## beta-TaNO
GGA-PBEsol results
a: 4.958 Å
b lattice parameter: 5.028 Å
unit-cell parameter c: 5.178 Å
mass density: 11.02 g/cm^3
average nearest-neighbour interatomic distance: 2.023 Å
conventional unit-cell parameter β: 99.83 deg
experiment: a = 4.968, b = 5.037, c = 5.185 Å (powder, on the paper's own axes)

## Ba4Sr, (100) slab, ≈11-Å-thick layer, film plane {210} in the underlying cubic frame
PW91 results
average DOS within approximately ±0.2 eV of the Fermi level: 1.348 states/eV per atom

## Nb2S3Se (P3m1), neutral Se-on-S antisite (site 1 of 3), 24-atom cell, from the pure elements
PBE+D3(BJ) results
formation energy: 0.44 eV

## rhombohedral CuAl3 (No. 166), (010) surface, film 8.4 angstroms in thickness
GGA-PBE results
work function Φ: 3.95 eV

## orthorhombic VCoCu (No. 44), (010) surface, film 3.5 angstroms in thickness
GGA-PBEsol results
work function Φ: 4.57 eV

## CsRbPt3S4 (Fmm2)
GGA-PBE results
cell volume per atom: 28.3 Å³/atom

## α-quartz germanium dioxide (No. 154), (0001) surface, film 7.5 angstroms in thickness
HSE06@PBE results
electron affinity (EA): 4.80 eV

## orthorhombic Ag2CuSn (No. 31), In_Sn center, site fraction 1/8
r2SCAN meta-GGA results
average DOS within approximately ±0.4 eV of the Fermi level: 0.257 states/eV per atom

## tetragonal CoAl3 (No. 123), (110) surface, film 5.8 angstroms in thickness
GGA-PBE results
work function Φ: 4.45 eV

## cubic cesium tin bromide (No. 221)
r2SCAN meta-GGA results
a: 5.827 Å
mass density: 4.123 g/cm^3
average nearest-neighbour interatomic distance: 3.155 Å
avg. distance from Sn to its 6 NNs: 2.914 Å
experiment: a = 5.802 Å (powder X-ray diffraction)

## tetragonal cadmium chloride (No. 115), atomically thin sheet, 3 ML
r²SCAN+D3(BJ) results
orientationally averaged effective hole mass (harmonic average): 1.310 mₑ

## ZrWS4, atomically thin sheet
GGA-PBEsol results
work function Φ: 5.37 eV

## wurtzite boron nitride, P_N center, site fraction 1/18
DFT-LDA results
substitution energy E_sub: 7.12 eV

## hexagonal LiMg7 (No. 187), V_Mg^× center (site 2 of 3), biaxially strained by +0.5% in the (0001) plane, supercell of 48 atoms, lithium-rich
GGA-PBEsol results
formation energy: 0.85 eV

## D019 Mg3Sn
rSCAN results
average DOS within approximately ±0.4 eV of the Fermi level: 0.394 states/eV per atom

## Zr2CuSe4 (I41/amd), neutral Cu vacancy, 28-atom cell
GGA-PBE results
average DOS within approximately ±0.4 eV of the Fermi level: 0.340 states/eV per atom

## silicon disulfide, (110) slab, thickness ≈ 10 Å
HSE06@PBE results
calculated energy band gap: 3.57 eV

## orthorhombic PbSiGeSn (No. 25)
revTPSS results
remark: doubtful: it includes the strain energy of another functional's geometry
mixing enthalpy with respect to Pmm2 Si2GeSn and Pmm2 Pb2GeSn: 87.95 meV per atom

## L12 Pd3Pt
GGA-PBEsol results
θ_D from elastic constants: 275.2 K

## CaCr2S4 (Fd-3m)
GGA-PBE results
cell volume per atom: 21.0 Å³/atom

## NbWSi4 (Cmmm)
optB88-vdW results
average DOS within approximately ±0.4 eV of the Fermi level: 0.272 states/eV per atom

## orthorhombic Mg2BiSb3O12 (No. 35), V_Mg^× center (site 1 of 2), pure-element reservoirs, 36-atom supercell
MACE-MPA-0 (machine-learned potential) results
formation energy: 9.18 eV

## trigonal In2CS (No. 156), (11-20) surface, film 7.6 angstroms in thickness
GGA-PBEsol results
ionization potential: 4.98 eV

## hexagonal Th5Bi3 (No. 193), Sn_Bi center, with 8.33% tin
GGA-PBEsol results
average DOS within approximately ±0.4 eV of the Fermi level: 1.205 states/eV per atom

## Pb2Pd3As (R-3m), neutral Pb-on-Pd antisite, 24-atom cell, from the pure elements
AM05 results
remark: doubtful: it includes the strain energy of another functional's geometry
formation energy: 0.77 eV

## monoclinic LuScSi2O7 (No. 5), V_O^× center (site 1 of 4), pure-element reservoirs, 33-atom supercell
r2SCAN meta-GGA results
formation energy: 6.39 eV

## cubic lithium bismuthide, V_Bi^× center, lithium-rich, 32 atoms/cell
WC results
remark: doubtful: it includes the strain energy of another functional's geometry
formation energy: 0.78 eV

## Hf2ZrS6 (P-3m1)
PBE+D3(BJ) results
a: 3.611 Å
unit-cell parameter c: 17.23 Å

## diamond cubic Si (Fd-3m), (111) surface, 12.6 Å film, hydrogen-capped
GGA-PBE results
calculated lowest direct bandgap: 1.656 eV
experiment: bulk Si (Fd-3m): smallest direct gap = 3.4 eV (298 K, at Γ)

## tetragonal HfTaC2 (No. 123), P_C center (next to 2 Hf and 4 Ta), site fraction 1/16
DFT-LDA results
average DOS within approximately ±0.4 eV of the Fermi level: 0.250 states/eV per atom

## rhombohedral SnBiSbTe4 (No. 160)
GGA-PBEsol results
remark: doubtful: the gap is so narrow that the bands may be inverted
orientationally averaged effective hole mass (harmonic average): 0.068 mₑ

## lead carbonate, (010) slab, thickness ≈ 8 Å
GGA-PBEsol results
electron affinity (EA): 3.31 eV